Calculated properties

Ni2PdSn [Cmcm] by PBEsol (remark: without LO-TO splitting) => highest zone-center phonon frequency 248 cm-1
TiMnNiAl [F-43m] by r²SCAN => formation energy -0.4 eV/atom
β-Al2TiO5, uniaxial strain ∥ [001]: -1% by r²SCAN => lattice constant a 3.607 Å, lattice constant b 9.356 Å, lattice constant c 9.574 Å, density 3.738 g/cm³, mean distance to the nearest neighbour 1.851 Å, shortest distance from Ti to its first shell of neighbours 1.830 Å; vs experiment: Al2TiO5 (pseudobrookite, Cmcm): a = 3.6 Å (Cmcm setting, single-crystal X-ray diffraction, on the paper's own axes); unstrained Al2TiO5 (orthorhombic, Cmcm): density = 3.67 g/cm³ (298 K)
SnGeS2 [Cm] by r²SCAN (remark: doubtful: it relaxed to a cell whose proportions differ from the given one's by over 8%) => hole mass (harmonic mean over directions) 0.387 m_e
MgHg2Te3 [Imm2] by evGW0@r2SCAN => calculated smallest direct gap 1.108 eV
TiSiC2 [P-4m2], uniaxial strain ∥ [001]: -2% by MACE-MPA-0 (machine-learned potential) => lowest optical phonon at the zone centre (negative if imaginary) 124.7 cm⁻¹
PtTe [R-3m], -1.2% uniaxial strain along [1-100] by vdW-DF3-opt1 => density of states within about 0.2 eV of the Fermi level 0.471 states/eV per atom, mean Fermi velocity 7.878 10⁵ m/s
Ba3Sc4O9 [R-3] by HSE06 => lattice constant a 5.781 Å, lattice constant c 23.78 Å, density 5.325 g/cm³, mean distance to the nearest neighbour 2.192 Å